Computed values

ordered Sn$_{0.25}$Si$_{0.75}$ (100) in Pmn2$_1$, #31, 8.1 Å film with H-terminated surfaces by r²SCAN => surface energy relative to the bulk and H2 molecules 0.167 J/m²
Al$_2$InSbAs$_2$ in Imm2, #44 by r²SCAN => lattice constant a 4.211 Å, lattice constant b 4.240 Å, lattice constant c 17.92 Å, density 4.571 g/cm³, mean distance to the nearest neighbour 2.544 Å, shortest distance between two atoms 2.487 Å
MnMo in Cmmm, #65 by MACE-MPA-0 (machine-learned potential) => formation energy 0.09 eV per atom
Hf$_2$Ti$_3$C$_2$N$_3$ in R3m, #160, neutral nitrogen vacancy ($\mathrm{V_{N}}$) (site 3 of 3), vs. pure elements, 40 atoms/cell by MACE-MPA-0 (machine-learned potential) => formation energy 3.29 eV
Al$_5$Ni$_2$PtRu$_2$ in P4/mmm, #123 by r²SCAN+rVV10 => density of states within about 0.2 eV of the Fermi level 0.393 states/eV per atom
Al$_{10}$MoNb in P312, #149 by rev-vdW-DF2 => density of states within about 0.4 eV of the Fermi level 0.419 states/eV per atom
α-SnO in P4/nmm, N substituting for O, 25% N by r²SCAN => density of states within about 0.4 eV of the Fermi level 0.176 states/eV per atom
chalcopyrite magnesium silicon arsenide (110), 8.4 Å thick film by HSEsol => theoretical smallest direct gap 1.510 eV; vs expt.: bulk MgSiAs2 (I-42d): band gap = 1.83 eV
SbBr3 in C2/m by r²SCAN+D3(BJ) (remark: doubtful: it includes the strain energy of another functional's geometry) => formation energy -0.87 eV per atom; vs expt.: SbBr3 (phase not stated): formation enthalpy = -260 kJ/mol (298 K)
Zr$_5$HfN$_6$O$_3$ in Cm, #8 by GGA-PBEsol => hole mass (harmonic mean over directions) 1.100 m_e, energy of mixing from Hf2N2O and Zr2N2O in the Cm structure 3.23 meV/atom
GeTe$_3$S in Cm, #8, 2D slab, number of layers: 1 by DFT-LDA => density of states within about 0.2 eV of the Fermi level 0.307 states/eV per atom
NiFe$_4$ (100) in C2/m, #12, 5.7 Å thick film by PET-OMat-S (machine-learned potential) => surface energy 2.83 J/m²
2H-carborundum in P6$_3$mc, #186, neutral interstitial lithium atom ($\mathrm{Li_{i}}$), +1.5% biaxial (0001) strain, 36-atom supercell, C-rich conditions by DFT-LDA (remark: doubtful: it includes the strain energy of another functional's geometry) => formation energy 2.24 eV
ordered Ge$_{1.5}$Si$_{1.5}$N$_4$ in Imm2, #44, neutral nitrogen vacancy ($\mathrm{V_{N}}$) (site 2 of 4), calculated in a cell of 28 atoms by GGA-PBE => mean outward shift of the defect site's first shell of neighbours 0.030 Å, largest shift of a host atom 0.127 Å
Co2NiCu in I4/mmm by EAM (force field) => elastic constant C44 105.3 GPa, Poisson's ratio (Hill average) 0.321, longitudinal speed of sound in a polycrystal 5.408 km/s, transverse speed of sound in a polycrystal 2.779 km/s, elastic Debye temperature 413.8 K
BaSrRuO4 in I4mm, (100) surface, 5.8 Å film by MACE-MPA-0 (machine-learned potential) => surface energy 0.99 J/m²
Al$_{10}$TiNb in P312, #149, zinc substitutional on aluminum ($\mathrm{Zn_{Al}}$) (site 2 of 5), substituted fraction x = 1/30 by DFT-LDA => density of states within about 0.4 eV of the Fermi level 0.638 states/eV per atom
Ag2Se in Cmcm, (010) surface, 11.6 Å film by GGA-PBEsol => electron affinity 4.40 eV
alpha-caesium chloride (110) in Pm$\bar{3}$m, #221, 11.5 Å thick film by WC => electron affinity 0.84 eV
Sc$_5$YN$_6$ in C2/m, #12, neutral scandium vacancy ($\mathrm{V_{Sc}}$) (site 1 of 3), vs. pure elements, 24 atoms/cell by GGA-PBE => formation energy 9.00 eV
ordered Ba$_{0.5}$Sr$_{0.5}$Ti$_{0.5}$Zr$_{0.5}$O$_3$ in Pmmm, #47 by GGA-PBEsol => formation energy -3.30 eV per atom
AlB$_2$N$_2$P in Cm, #8, neutral phosphorus vacancy ($\mathrm{V_{P}}$), calculated in a cell of 36 atoms by PBE+D3(BJ) (remark: doubtful) => net spin moment of the cell 0.333 μB, largest spin moment on one atom 0.026 μB
ordered In$_{0.5}$Ga$_{0.5}$AlSeS$_2$ in Pm, #6 by GW (G₀W₀@PBE) => theoretical band gap 1.98 eV
fluorite-type PtAl2 in Fm-3m, neutral Al-on-Pt antisite, 24-atom cell, Al-rich by GGA-PBEsol (remark: doubtful) => formation energy 0.24 eV